{"compound": "rhombohedral AlLaO3", "system": "+1% strain applied along the [0001] axis", "method": "DFT (PBEsol)", "lowest q = 0 optical phonon frequency ν_opt (minus sign if imaginary) [cm-1]": -38.44, "relative permittivity ε_r (electronic contribution, averaged over directions)": 4.757, "observed": "unstrained AlLaO3 (perovskite, R-3c): electronic permittivity 4.51 (single crystal, FTIR reflectivity with factorized TO-LO fit)"}
{"compound": "MgZrO3 (magnesium zirconium oxide)", "space_group": "P4mm, No. 99", "method": "GW (G0W0 from PBE)", "calculated E_gap [eV]": 3.63}
{"compound": "SnPbSTe", "space_group": "R3m, No. 160", "method": "DFT (PBE)", "lattice parameter a [Å]": 4.379, "length of lattice vector c [Å]": 21.58, "crystal density [g cm⁻³]": 6.750, "average distance from each atom to its closest neighbor [Å]": 3.013, "minimum first-shell distance around S [Å]": 2.950, "longest S bond length in the first coordination shell [Å]": 3.044}
{"compound": "Ga3In2AsN4", "space_group": "P1, No. 1", "system": "+2.4% strain applied along the [001] axis", "method": "DFT (PBE)", "remark": "doubtful: the gap is so narrow that the bands may be inverted", "electron effective mass m* [m_e]": 0.03}